Computed values

DFT-HSE06 predicts that Hf4ZnC2S (P-6m2) (on the lattice of Hf4ZnN2S) has a calculated band gap of 0.00 eV.
As measured, unstrained CuInS2 (chalcopyrite, I-42d) has a band gap of 1.53 eV (single crystal, 300 K, spectroscopic ellipsometry). GW (G₀W₀@HSE06) gives chalcopyrite CuInS2 (I-42d) (+3% biaxial strain in the (001) plane, other dimensions held) a calculated band gap of 0.90 eV.
DFT-HSE06 gives the palladium oxide Pd3O8 (R-3) a calculated band gap of 0.00 eV.
DD-r²SCANH gives InAl2GaP3As (Amm2) a calculated band gap of 2.29 eV.
DFT-r2SCAN gives LaLiSTe (R-3m) (+1.5% biaxial strain in the (10-10) plane) a calculated band gap of 2.38 eV.
SCAN0 gives the mercury thallium lead bromide HgTl2PbBr4 (C2/m) ((010) plane strained biaxially by -2.25%, remaining dimensions unchanged) a calculated band gap of 3.16 eV.
r²SCAN+SOC gives the tantalum titanium vanadium nitride Ta3TiVN5 (P3m1) a calculated band gap of 0.00 eV.
revPBE0 gives Ga3B2As5 (Imm2) a calculated band gap of 1.98 eV.
evGW@r²SCAN gives sulphur trioxide (SO3) (P21/c) a calculated band gap of 10.29 eV.
DFT-HSE06 gives the potassium silver thorium sulfide K2Ag2ThS4 (C2/m) a calculated band gap of 2.39 eV.
PBEsol+DMFT gives molybdenum monoarsenide (MoAs) (P-6m2) (under uniaxial strain of -3% in the [0001] direction) a calculated band gap of 0.00 eV.
PBEsol0 gives the cesium lutetium oxide CsLuO2 (P63/mmc) (at the lattice parameters of RbLuO2) a calculated band gap of 4.69 eV.
Experiment gives VS4 (C2/c) a band gap of 1.0 eV (approximate). GW (G₀W₀@HSE06) gives patrónite (vanadium tetrasulfide) a calculated band gap of 1.98 eV.
r²SCAN+rVV10 gives Hf2ZrTiSe8 (C2/m) a calculated band gap of 0.32 eV.
PBEsol+DMFT predicts that the lanthanum nickel palladium arsenide La2NiPd3As4 (C222) has a calculated band gap of 0.00 eV.
DFT (LDA) gives Sr2ScSbO6 (I4/m) (biaxial ε_∥ = -0.8%, (110) plane) a calculated band gap of 3.80 eV.
DSH predicts that the cesium rubidium lead bromide CsRbPb2Br6 (Pmn21) has a calculated band gap of 4.60 eV.
HSE03+SOC gives the Mg-Ta-Cu compound MgTaCu2 (Pmmm) a calculated band gap of 0.00 eV.
HSE06+D3 predicts that SO2 (Pmc21) has a calculated band gap of 6.17 eV.
DFT-HSE06 predicts that In2NSb (P3m1) (at the lattice parameters of In2NAs) has a calculated band gap of 0.00 eV.
DFT (LDA) predicts that the barium calcium selenide Ba4CaSe5 (R-3m) has a calculated band gap of 1.60 eV.
DD-RSH-CAM predicts that ScInO2ClBr (Pmm2) has a calculated band gap of 5.21 eV.
Experiment gives unstrained ZnSiP2 (chalcopyrite, I-42d) a band gap of 2.17 eV. DD-RSH-CAM predicts that chalcopyrite-type zinc silicon phosphide ((001) plane strained biaxially by +1.5%, remaining dimensions unchanged) has a calculated band gap of 1.92 eV.
DFT-HSE06 gives InGaBAs3 (Cm) a calculated band gap of 0.86 eV.